DFT results

Within PBEsol, an antifluorite Li2S(111) slab (13.2 Å film) is found to have a calculated direct band gap of 3.585 eV. an ordered Ge0.25Si0.75(100) slab [P2/m] (19.2 Å film, hydrogen-capped) was studied in PBE, where its calculated direct band gap equals 0.852 eV. Within HSE06, the (001) surface of tetragonal chalcocite (Cu2S) (5.2 Å film) is found to have a calculated direct band gap of 2.978 eV. In the lab, Cu2S (γ) shows a smallest direct gap of 1.83 eV (film, 300 K, transmission and reflection). an ordered Sn0.5Ge0.5S0.5Te0.5(11-20) slab [R3m] (6.2 Å film) was studied in PBEsol, where its calculated direct band gap equals 0.485 eV. Within HSE06@PBE, a matlockite-type BaHCl(100) slab (8.7 Å film) is found to have a calculated direct band gap of 4.703 eV. Within LDA, the (110) surface of clausthalite (PbSe) (17.4 Å film) is found to have a calculated direct band gap of 0.541 eV. Experiment gives bulk PbSe (rocksalt, Fm-3m) a smallest direct gap of 0.29 eV (300 K, direct). Within PBE+rVV10L, 6H-ZnS is found to have a calculated direct band gap of 2.191 eV. As measured, it has a band gap of 3.84 eV (6H). Within MS2, a two-dimensional structure of 1T-PtSe2 [P-3m1] (3 layers) (remark: doubtful: the gap is so narrow that the bands may be crossed or inverted) is found to have a calculated direct band gap of 0.795 eV. Within PBE+D3(BJ), the (111) surface of antifluorite Mg2Sn [Fm-3m] (3.9 Å film) is found to have a calculated direct band gap of 0.719 eV. When bulk Mg2Sn (Fm-3m) is measured, the smallest direct gap is 1.2 eV. Within vdW-DF2, a sheet of BAs [P-6m2] (2 layers) is found to have a calculated direct band gap of 0.828 eV. Experiment gives bulk BAs (F-43m) a smallest direct gap of 4.12 eV (298 K, ellipsometry). The (111) surface of antifluorite Mg2Ge [Fm-3m] (3.7 Å film) was studied in HSE06@PBE, where its calculated direct band gap equals 1.216 eV. In the lab, bulk Mg2Ge (Fm-3m) shows a smallest direct gap of 1.64 eV. A two-dimensional structure of romarchite (SnO) (4 layers) was studied in LDA (VWN), where its calculated direct band gap equals 1.727 eV. Measurements on bulk SnO (P4/nmm) find a smallest direct gap of 2.27 eV. Within PBEsol, corundum-type Ga2O3 is found to have a calculated direct band gap of 3.006 eV. When Ga2O3 (R-3c) is measured, the smallest direct gap is 5.3 eV (α (corundum)). Within PBE, the (010) surface of Ag2GeS3 [Cmc21] (3.5 Å film) is found to have a calculated direct band gap of 1.533 eV. Measurements on bulk Ag2GeS3 (Cmc21) find a smallest direct gap of 2.13 eV (powder, UV-vis diffuse reflectance). A (0001) slab of Ge1 O2 (about 10 Å thick, with Se for the outermost O) was studied in PBEsol (remark: doubtful: the gap is so narrow that the bands may be crossed or inverted), where its calculated direct band gap equals 0.157 eV. The (10-10) surface of 4H-Ge [P63/mmc] (10.4 Å film, hydrogen-capped) was studied in HSE06, where its calculated direct band gap equals 1.428 eV. The (010) surface of fergusonite LaNbO4 [C2/c] (11.4 Å film) was studied in PBEsol, where its calculated direct band gap equals 3.641 eV. Measurements on LaNbO4 (C2/c) find an optical gap of 4.35 eV (from a fit that allows for excitons, at an unstated temperature, by diffuse reflectance, on a powder). Within HSE06, BN [P-6m2] is found to have a calculated direct band gap of 5.800 eV. In the lab, BN (hexagonal layered, P63/mmc) shows a smallest direct gap of 6.36 eV (film, 300 K, photocurrent excitation spectroscopy). a tetragonal GeS2(110) slab [I-42d] (9.8 Å film) was studied in HSE06@PBE, where its calculated direct band gap equals 3.101 eV. Within HSE06@PBE, an ordered Ge0.8Si0.2(100) slab [C2/m] (11.5 Å film, hydrogen-capped) is found to have a calculated direct band gap of 1.773 eV. Measurements on Ge0.8Si0.2 (hexagonal (lonsdaleite, 2H) random alloy, P63/mmc) find a band gap of 0.57 eV (nanostructure, 4 K, photoluminescence). Within PBEsol, an ordered AlAs0.5Sb0.5(11-20) slab [R3m] (10.5 Å film) is found to have a calculated direct band gap of 0.941 eV. Within HSE06@PBE, a two-dimensional structure of Hf2 S2 Se4 Zr1 [Cm] (2 layers) is found to have a calculated direct band gap of 1.547 eV. Within HSE06@PBE, an Al2 O3(11-20) slab [R3m] (6.0 Å film) is found to have a calculated direct band gap of 5.873 eV. As measured, bulk Al2 O3 (α, R-3c) has a band gap of 8.8 eV (300 K). Within PBE+D3, an Al1 As1 P1 Tl1(11-20) slab [P3m1] (6.2 Å film) is found to have a calculated direct band gap of 0.894 eV. a Hf1 O4 Si1(100) slab [Pmn21] (8.9 Å film) was studied in r2SCAN, where its calculated direct band gap equals 3.749 eV. Within GLLB-SC, a C4 Cs1 Cu1 Ir1 Rb3(11-20) slab [P3m1] (10.9 Å film) is found to have a calculated direct band gap of 1.911 eV. Within r2SCAN+D3(BJ), a two-dimensional structure of rhombohedral Sb2Se3 [R-3m] (1 layer) is found to have a calculated direct band gap of 1.042 eV. Experimentally, bulk Sb2Se3 (orthorhombic, Pnma) has a smallest direct gap of 1.17 eV (298 K). an ordered Sn0.5Ge0.25Si0.25(11-20) slab [R3m] (6.3 Å film, hydrogen-capped) was studied in LDA, where its calculated direct band gap equals 1.243 eV. an ordered Ge0.5Si0.5O2(010) slab [Cc] (13.3 Å film) was studied in PBE, where its calculated direct band gap equals 2.736 eV. Within HSE06@PBE, a two-dimensional structure of ordered In0.5Ga0.5Se [P63mc] (3 layers) is found to have a calculated direct band gap of 1.438 eV. an ordered GeS0.2Se0.4Te0.4(010) slab [Cm] (8.0 Å film) was studied in optB88-vdW, where its calculated direct band gap equals 0.787 eV. a Hg2 Mg1 S1 Te2(100) slab [Imm2] (8.9 Å film) was studied in HSE06, where its calculated direct band gap equals 1.378 eV.